DFT results

[DFT (r2SCAN)] ordered MgHf₀.₅Ti₀.₅N₂ (P2/m) (remark: doubtful): mean electron mass = 0.44 m_e
[hybrid DFT (HSE06)] Na₂CdSTe (P3m1): calculated smallest direct gap = 2.192 eV
[PET-OMAD-S (machine-learned potential)] SrCN₂ (C2/m): elastic Debye temperature = 278.5 K
[Stillinger-Weber (force field)] ordered Cd₀.₂Zn₀.₈S₀.₆Te₀.₄ (R3m), (11-20) plane strained biaxially by +1.5%: energy relative to the unstrained cell = 4.765 meV/atom, mean in-plane stress, positive in tension = 2.056 GPa
[DFT-PBEsol] Sc2SnAs (R-3m): lowest optical phonon at the zone centre (negative if imaginary) = 104.0 cm⁻¹
[hybrid DFT (HSE06)] WV2SiC4 (P3m1) (remark: without LO-TO splitting): top optical phonon = 796 cm-1
[r2SCAN+rVV10] ZrNbGeS6 (P3m1): density = 4.037 g/cm³, mean distance to the nearest neighbour = 2.486 Å, lattice constant a = 3.491 Å, lattice constant c = 17.51 Å, mean distance from the Nb site to its 6 nearest neighbours = 2.499 Å
[PET-OMat-S (machine-learned potential)] GdIrSi₃ (gadolinium iridium silicide) (I4mm) (remark: without LO-TO splitting): top optical phonon = 406 cm-1
[DFT-PBEsol] MoN₂ (molybdenum nitride) (P-6m2), under 10 GPa: volume = 9 Å³/atom
[DFT-PBEsol] intermetallic Nb₂Al₃ (P4/m): resistivity from phonons at 300 K (in the basal plane) = 32.53 μΩ cm, resistivity from phonons at 300 K (along c) = 25.55 μΩ cm, electron-phonon coupling constant λ = 0.438, electrons' mean free path at 300 K = 5.074 nm
[HISS] ordered Mg₀.₅Cd₀.₅CoO₂ (R3m) (remark: not the ground state): largest spin moment on one atom = 2.615 μB
[DFT (r2SCAN)] Cs2Ag3H5 (C2/m): density = 5.149 g/cm³, mean distance to the nearest neighbour = 2.011 Å, lattice constant a = 14.01 Å, lattice constant b = 3.816 Å, lattice constant c = 7.922 Å, β of the conventional cell = 115.1 °
[DFT-PBEsol] Na₂ZnSiSe₄ (I-42m): bulk modulus = 32 GPa
[SG4] Hf3TiC2N2 (P-6m2): volume = 11 Å³/atom
[revTPSS] CaB₂C₂ (Pnnm): density of states within about 0.2 eV of the Fermi level = 0.061 states/eV per atom
[DFT-PBEsol] TlInS₂-II: volume = 23 Å³/atom; vs experiment: volume = 23.39 Å³/atom (diffraction)
[HSE12] ordered Cd₀.₂₅Hg₀.₇₅S (P-43m), using the MgHg₃S₄ cell parameters: calculated band gap = 1.2 eV
[DFT (r2SCAN)] intermetallic NbAu₂ (Immm): lowest optical phonon at the zone centre (negative if imaginary) = 82.38 cm⁻¹
[DFT (r2SCAN)] WMoAl2 (Cmmm): density = 9.097 g/cm³, mean distance to the nearest neighbour = 2.701 Å, lattice constant a = 5.405 Å, lattice constant b = 8.348 Å, lattice constant c = 2.701 Å, mean distance from the Al site to its 12 nearest neighbours = 2.787 Å
[SCAN0] Sn3Zn3Te5Se (Cm): calculated band gap = 1.2 eV
[DFT-PBEsol] Ta₂TiSiC₄ (P3m1) (remark: without LO-TO splitting): top optical phonon = 715 cm-1
[PBEsol+DMFT] SrNiCuSi (strontium nickel copper silicide) (P6₃mc): largest lasting moment of a d shell in the paramagnet = 0.036 μB, largest instantaneous moment of a d shell = 0.916 μB, mass enhancement of the quasiparticles = 1.107
[CAM-B3LYP] ordered Mg₀.₄Zn₀.₆S₀.₆Te₀.₄ (R3m) (remark: doubtful: the k-mesh, or the interpolation on it, may be too coarse): calculated smallest direct gap = 4.950 eV
[PET-OMat-S (machine-learned potential)] intermetallic PtNiCu₂ (P4/mmm): shear modulus (Hill average) = 63.54 GPa, Young's modulus (Hill average) = 170.6 GPa, elastic constant C11 = 228.3 GPa, elastic constant C12 = 157.5 GPa, elastic constant C13 = 156.2 GPa, elastic constant C33 = 224.3 GPa
[DFT (r2SCAN)] Mg4SSeTe2 (R3m): energy of formation = -1.3 eV/atom
[DFT-PBEsol] intermetallic Mo₂CuAl (I4/mmm): lowest optical phonon at the zone centre (negative if imaginary) = 144.7 cm⁻¹
[hybrid DFT (HSE06)] spinel Zn₂SnO₄ (Fd-3m): volume = 12 Å³/atom
[WC] B₂NP (R3m), (10-10) plane strained biaxially by +3%: volume = 9 Å³/atom
[HSE12] intermetallic Ca₂RuGa₃ (R-3m): calculated band gap = 0.0 eV
[BLYP] La₂SnSe₄ (lanthanum tin selenide) (C2/m): calculated band gap = 1.5 eV
[evGW@r2SCAN] MgZn₂O₃ (magnesium zinc oxide) (I4/mmm), under 3 GPa: calculated smallest direct gap = 5.466 eV; vs experiment: MgZn2O3 (alloy, P63mc): band gap = 3.99 eV (film, optical transmission)
[optB86b-vdW] intermetallic La₂Au₃Cu (Pmm2): density of states within about 0.2 eV of the Fermi level = 0.717 states/eV per atom